Simulation summary

When LuNaSSe (100) (I41md) (11.2 Å thick layer) is calculated with HSE06@PBE, the theoretical smallest direct gap is 3.289 eV.

When a 2D form of brucite (MgH2O2) (N = 3 layers) is calculated with PBE0@PBE, the theoretical smallest direct gap is 5.675 eV.

When monoclinic Li2ZrO3 is calculated with HSE06@PBE, the theoretical smallest direct gap is 5.836 eV. As measured, Li2ZrO3 (C2/c) has a smallest direct gap of 5.5 eV (powder, UV-vis diffuse reflectance).

When ordered AlP0.25As0.75 (010) (Cm) (9.9 Å thick layer) is calculated with GGA-PBEsol, the theoretical smallest direct gap is 1.683 eV.

When ordered Cd0.6Hg0.2Zn0.2Te (010) (Cm) (6.8 Å thick layer) is calculated with GGA-PBEsol, the theoretical smallest direct gap is 1.369 eV.

We ran HSE06@PBE on ordered ZnSe0.2Te0.8 (100) (I-4) (9.5 Å thick layer) and found that its theoretical smallest direct gap is 2.169 eV.

We ran r²SCAN on stishovite (SiO2) (P42/mnm) and found that its theoretical smallest direct gap is 6.539 eV. Measurements on SiO2 (P42/mnm) find an optical gap of 8.75 eV (single crystal, 290 K, optical absorption threshold).

We ran HSE06@PBE on a thin film exposing the (100) face of HfO2 (≈12 Å thick, O → Se substitution at the outermost O sites) and found that its theoretical smallest direct gap is 1.387 eV.

We ran GGA-PBE on Ge2BiSbTe5 (010) (Cm) (6.1 Å thick layer) and found that its theoretical smallest direct gap is 0.656 eV.

When the (010) surface of monoclinic NaOH (P21/m) (6.8 Å film) is calculated with HSE06@PBE, the theoretical smallest direct gap is 4.417 eV.

When a 2D form of ordered In0.5Ga0.5S0.5Se0.5 (P-3m1) (N = 3 layers) is calculated with r²SCAN+rVV10, the theoretical smallest direct gap is 1.433 eV.

When a 2D form of ordered W0.5Mo0.5Te2 (Pmmn) (N = 2 layers) is calculated with HSE06@PBE, the theoretical smallest direct gap is 1.489 eV.